Simulation summary

We ran DFT-r2SCAN on MgAgScTe3 (Cm) and found that its volume is 34.0 Å³ per atom. We ran MS0 on AgZnPO4 (I-4) (-0.8% biaxial strain in the (001) plane) and found that its volume is 14.3 Å³ per atom. When unstrained AgZnPO4 (P21/c) is measured, the volume is 14.08 Å³/atom (296 K, diffraction). We ran mBEEF on V$_2$Mn (I4/mmm) and found that its volume is 12.0 Å³ per atom. When Fr$_3$Cs$_3$H$_2$Br$_4$ (C2/m) is calculated with DFT-PBEsol, the volume is 42.5 Å³ per atom. When RbCd3ZnPAs2 (Pmm2) is calculated with DFT-HSE06, the volume is 25.8 Å³ per atom. When Mn$_4$Fe$_2$Si$_3$Ge$_3$ (Imm2) is calculated with DFT-PBEsol, the volume is 13.8 Å³ per atom. When In$_3$Ga$_3$Sb$_5$As (P3m1) is calculated with PET-OMat-S (machine-learned potential), the volume is 32.1 Å³ per atom. We ran PET-OMat-S (machine-learned potential) on LaLuS$_2$ (R3m) and found that its volume is 22.7 Å³ per atom. When Rh2O3(II)-type Ga$_2$O$_3$ (uniaxial strain ∥ [001]: +2%) is calculated with r2SCAN+rVV10, the volume is 9.4 Å³ per atom. In the lab, unstrained Ga2O3 (C2/m) shows a volume of 10.44 Å³/atom (273 K, diffraction). We ran SevenNet-0 (machine-learned potential) on D03 Mg$_3$Nd and found that its volume is 25.5 Å³ per atom. When Mg3Nd (Fm-3m) is measured, the volume is 25.23 Å³/atom (diffraction). We ran rVV10 on ScInSb2S6 (R3m) (-1.5% biaxial strain in the (0001) plane) and found that its volume is 23.4 Å³ per atom. When Mo$_3$TiC$_4$ (Cmmm) is calculated with DFT-PBEsol, the volume is 10.0 Å³ per atom. We ran DFT-PBEsol on Cs$_2$Hg$_3$Ti$_2$S$_8$ (P$\bar{1}$) and found that its volume is 27.4 Å³ per atom. We ran DFT-HSE06 on Ta$_2$Se$_5$ (Cmmm) and found that its volume is 28.1 Å³ per atom. When AlGaTeSe$_2$ (Cm) is calculated with rVV10, the volume is 26.1 Å³ per atom. When Mg3Y6Al2In (Immm) is calculated with PET-OMAD-S (machine-learned potential), the volume is 24.7 Å³ per atom. When Si$_3$GeTe$_4$I$_4$ (P1) is calculated with rVV10 (remark: doubtful: it relaxed to a cell whose proportions differ from the given one's by over 8%), the volume is 35.9 Å³ per atom. When MnCu$_8$ (I4/mmm) is calculated with r2SCAN+rVV10 (remark: not the ground state), the volume is 11.7 Å³ per atom. When Ca$_3$ZnO$_4$ (Pm) is calculated with DFT-HSE06, the volume is 15.3 Å³ per atom. When NaLiTa$_2$S$_4$ (P$\bar{3}$m1) is calculated with optB88-vdW, the volume is 16.9 Å³ per atom. When YPt$_2$Si$_2$ (I4/mmm) is calculated with BEEF-vdW, the volume is 17.4 Å³ per atom. We ran DFT-PBEsol on B5N4Sb (Imm2) and found that its volume is 7.9 Å³ per atom. We ran r2SCAN+D3(BJ) on Ti2S4Br3Cl (P1) and found that its volume is 23.4 Å³ per atom. When CsSnH$_2$Br (Cm) is calculated with DFT-HSE06, the volume is 30.7 Å³ per atom.